Calculated properties

orthorhombic Al20 Ca1 Mg2 (Cmcm, #63) was studied in r²SCAN, where its calculated bandgap equals 0.00 eV.
Within r2SCAN+rVV10, rhombohedral Bi2 Cs1 Pd3 (R-3m, #166) is found to have a calculated bandgap of 0.00 eV.
Within r²SCAN, rhombohedral B12 Ta5 (R-3m, #166) (no spin) is found to have a calculated bandgap of 0.00 eV.
monoclinic Br6 Pb2 Pt1 (P21/c, #14) was studied in HSE06, where its calculated bandgap equals 2.93 eV.
Within r²SCAN, rhombohedral Al2 Au4 C3 V6 (R-3m, #166) is found to have a calculated bandgap of 0.00 eV.
Within r2SCAN+rVV10, monoclinic Al1 P4 Si3 Tl1 (Cm, #8) is found to have a calculated bandgap of 0.70 eV.
Ba4Sb2Te (I-42d) was studied in r2SCAN+rVV10, where its calculated bandgap equals 1.30 eV.
tetragonal Au1 Ho2 Ni1 Sb2 (P-4m2, #115) was studied in PBEsol (remark: 4f levels left out), where its calculated bandgap equals 0.00 eV.
Within r2SCAN+D4, tetragonal Bi2 O6 Ti1 Zn1 (I4mm, #107) is found to have a calculated bandgap of 2.01 eV.
Within HSE06, trigonal B1 Mo1 S3 (P-3m1, #164) is found to have a calculated bandgap of 1.81 eV.
Within r²SCAN, monoclinic Al2 La1 O6 Y1 (P21/c, #14) is found to have a calculated bandgap of 4.98 eV.
rhombohedral Os2 Re2 W1 (R-3m, #166) was studied in r²SCAN, where its calculated bandgap equals 0.00 eV.
monoclinic Br1 H2 La1 O2 (P21/m, #11) was studied in DD-r2SCANH with spin-orbit coupling, where its calculated bandgap equals 6.74 eV.
Within DD-r2SCANH with spin-orbit coupling, orthorhombic Cl3 Mg1 Tl1 (Pnma, #62) is found to have a calculated bandgap of 6.15 eV.
Within DD-r2SCANH with spin-orbit coupling, cubic Al1 Ba2 Nb1 O6 (Fm-3m, #225) is found to have a calculated bandgap of 5.28 eV.
tetragonal Cl1 O1 Sc1 (P4/nmm, #129) was studied in HSE06+D3, where its calculated bandgap equals 5.63 eV.
Mg2ZnO3 (Immm) was studied in GW (G0W0@r2SCAN), where its calculated bandgap equals 5.62 eV.
Within r²SCAN, orthorhombic O9 Si2 V2 (Pmn21, #31) is found to have a calculated bandgap of 3.69 eV.
Within PBE, orthorhombic Ba1 Pb1 Y1 (Pnma, #62) is found to have a calculated bandgap of 0.00 eV.
Within r2SCANh, Ba5Nb2O10 (C2) is found to have a calculated bandgap of 3.84 eV.
rhombohedral KIO3 was studied in G0W0 with spin-orbit coupling, where its calculated bandgap equals 4.50 eV. In the lab, KIO3 (P1) shows an optical gap of 4.02 eV (single crystal, 298 K, optical absorption edge).
monoclinic O5 Pb2 Se1 (C2/m, #12) was studied in HSE06, where its calculated bandgap equals 3.67 eV.
Within r2SCAN+rVV10, monoclinic GaTe (C2/m, #12) is found to have a calculated bandgap of 1.31 eV. Experiment gives it a band gap of 1.66 eV (monoclinic layered, photoluminescence).
cubic Sn1 Y3 (Pm-3m, #221) was studied in PBE, where its calculated bandgap equals 0.00 eV.
Within r2SCAN+rVV10, vacancy-ordered double perovskite Rb2TeCl6 (Fm-3m, #225) is found to have a calculated bandgap of 2.65 eV. In the lab, it shows an optical gap of 2.38 eV (300 K, diffuse reflectance).
Within HSE06, spinel ZnCo2O4 is found to have a calculated bandgap of 4.01 eV. In experiments on ZnCo2O4 (Fd-3m), the optical gap is 2.26 eV (film, optical transmission).
Within HSE06, LiCuSe (P4/nmm) is found to have a calculated bandgap of 1.81 eV.
tetragonal Ge1 S4 Zn2 (I-4, #82) was studied in r2SCAN+rVV10, where its calculated bandgap equals 2.43 eV.
Within HSE06, AcN (P63mc) is found to have a calculated bandgap of 0.85 eV.
tetragonal In1 Na1 O2 (I41/amd, #141) (start: r²SCAN) was studied in GW (G0W0@r2SCAN), where its calculated bandgap equals 3.61 eV. Experiment gives In1 Na1 O2 (rhombohedral delafossite, R-3m) a band gap of 3.9 eV (powder, diffuse reflectance spectroscopy).
Within r2SCAN+rVV10, NiSbSe (P213) is found to have a calculated bandgap of 0.00 eV.
TiAuSn (F-43m) was studied in r2SCAN+rVV10, where its calculated bandgap equals 0.00 eV.